Simulation summary

Within DFT (r2SCAN), Pb$_2$TlKBr$_6$ (space group R3) (remark: without LO-TO splitting) is found to have a top zone-centre optical mode of 148 cm-1.

Within MACE-MPA-0 (machine-learned potential), CoFeNbSi (space group F$\bar{4}$3m) (remark: without LO-TO splitting) is found to have a top zone-centre optical mode of 303 cm-1.

Within DFT (PBEsol), NiRuSi$_2$ (space group Cm) (remark: without LO-TO splitting) is found to have a top zone-centre optical mode of 442 cm-1.

Within SevenNet-l3i5 (machine-learned potential), Sn$_8$Cu$_2$AuAg (space group I4/mmm) (remark: without LO-TO splitting) is found to have a top zone-centre optical mode of 121 cm-1.

ordered InAs$_{0.2}$Sb$_{0.8}$ (space group R3m) (cell parameters taken from Ga$_5$AsSb$_4$) was studied in DFT (r2SCAN) (remark: without LO-TO splitting), where its top zone-centre optical mode equals 260 cm-1.

Within PET-MAD-S 1.6 (machine-learned potential), SnZnCu$_4$ (space group F$\bar{4}$3m) (remark: without LO-TO splitting) is found to have a top zone-centre optical mode of 335 cm-1.

Al$_2$NP (space group P3m1) ((0001) in-plane biaxial strain of -0.5%) was studied in DFT (r2SCAN) (remark: without LO-TO splitting), where its top zone-centre optical mode equals 753 cm-1.

Within DFT (PBEsol), Zr2TaC2N (space group I4/mmm) (remark: without LO-TO splitting) is found to have a top zone-centre optical mode of 580 cm-1.

Within DFT (r2SCAN), SnCd$_4$Te$_5$ (space group R3m) (remark: without LO-TO splitting) is found to have a top zone-centre optical mode of 154 cm-1.

Within DFT (PBEsol), AgNi$_3$Co$_2$ (space group P4/mmm) ((001) in-plane biaxial strain of +1.5%) (remark: without LO-TO splitting) is found to have a top zone-centre optical mode of 275 cm-1.

Al$_2$GaInN$_4$ (space group P$\bar{4}$2m) ((110) in-plane biaxial strain of +2.4%) was studied in DFT (r2SCAN) (remark: without LO-TO splitting), where its top zone-centre optical mode equals 666 cm-1.

Within DFT (r2SCAN), Al$_2$GaBP$_4$ (space group R3m) (cell parameters taken from GaAl$_2$BAs$_4$) (remark: without LO-TO splitting) is found to have a top zone-centre optical mode of 662 cm-1.

ordered W$_{1.5}$Mo$_{0.5}$Co (space group Fmm2) was studied in DFT (PBEsol) (remark: without LO-TO splitting), where its top zone-centre optical mode equals 354 cm-1.

TiSc$_4$O$_8$ (space group C2/m) (ε$_{biax}$ = +1.5% in the (010) plane, all other strains zero) was studied in DFT (PBEsol) (remark: without LO-TO splitting), where its top zone-centre optical mode equals 685 cm-1.

CTe$_2$ (space group Ibam) was studied in PET-OMAD-S+D3(BJ) (machine-learned potential) (remark: doubtful: it relaxed to a cell whose proportions differ from the given one's by over 8%; without LO-TO splitting), where its top zone-centre optical mode equals 972 cm-1.

Within PET-OMat-S (machine-learned potential), CuAg$_2$SbTe$_4$ (space group I$\bar{4}$2m) (remark: without LO-TO splitting) is found to have a top zone-centre optical mode of 162 cm-1.

Within rVV10, PbIn2S2Te2 (space group R3m) (remark: without LO-TO splitting) is found to have a top zone-centre optical mode of 203 cm-1.

BiYK$_2$S$_4$ (space group P2/m) (under uniaxial strain of +0.75% in the [100] direction) was studied in PET-OMAD-S (machine-learned potential) (remark: without LO-TO splitting), where its top zone-centre optical mode equals 258 cm-1.

Within MACE-MPA-0 (machine-learned potential), ZnNi$_2$Au (space group I$\bar{4}$m2) (remark: without LO-TO splitting) is found to have a top zone-centre optical mode of 201 cm-1.

MgBa$_3$O (space group Pm$\bar{3}$m) ((001) in-plane biaxial strain of +2%) was studied in SOGGA (remark: without LO-TO splitting), where its top zone-centre optical mode equals 159 cm-1.

ThCs$_2$Br$_5$I (space group I4mm) (under uniaxial strain of -0.8% in the [100] direction) was studied in PET-MAD-S 1.6 (machine-learned potential) (remark: without LO-TO splitting), where its top zone-centre optical mode equals 181 cm-1.

Within PET-OMat-S (machine-learned potential), NiTiGe (space group P4/nmm) (remark: without LO-TO splitting) is found to have a top zone-centre optical mode of 288 cm-1.

CaMgLa2 (space group Pmm2) was studied in DFT (PBEsol) (remark: without LO-TO splitting), where its top zone-centre optical mode equals 187 cm-1.

Within SevenNet-l3i5 (machine-learned potential), ordered CaSe$_{0.25}$Te$_{0.75}$ (space group Cmmm) (remark: without LO-TO splitting) is found to have a top zone-centre optical mode of 222 cm-1.

Ga$_5$FeHf (space group P4/mmm) was studied in DFT (r2SCAN) (remark: without LO-TO splitting), where its top zone-centre optical mode equals 302 cm-1.

LuAsO$_4$ (space group I4$_1$/a) (cell parameters taken from LuVO$_4$) was studied in r2SCAN+D3(BJ)-ATM (remark: without LO-TO splitting), where its top zone-centre optical mode equals 820 cm-1. As measured, unstrained LuAsO4 (I41/amd) has a highest zone-centre phonon of 905 cm⁻¹ (polarised Raman).

Within DFT (r2SCAN), Co2SbAsS2 (space group P21) (remark: without LO-TO splitting) is found to have a top zone-centre optical mode of 394 cm-1.

Ti4PtPd (space group P4/mmm) was studied in DFT (PBEsol) (remark: without LO-TO splitting), where its top zone-centre optical mode equals 325 cm-1.

Ga$_2$VTa (space group Amm2) ((001) in-plane biaxial strain of -0.8%) was studied in hybrid DFT (HSE06) (remark: without LO-TO splitting), where its top zone-centre optical mode equals 317 cm-1.

Within PET-MAD-S 1.6+D3(BJ) (machine-learned potential), ordered Sn$_{1.5}$Si$_{1.5}$Pb (space group P3m1) ((10$\bar{1}$0) in-plane biaxial strain of -0.5%) (remark: without LO-TO splitting) is found to have a top zone-centre optical mode of 336 cm-1.

tetragonal YC$_2$ was studied in DFT (r2SCAN) (remark: without LO-TO splitting), where its top zone-centre optical mode equals 1679 cm-1.

Ga$_3$InP$_3$Sb (space group Pm) ([010], [100] shear strain component = +4.5%) was studied in DFT (r2SCAN) (remark: without LO-TO splitting), where its top zone-centre optical mode equals 346 cm-1.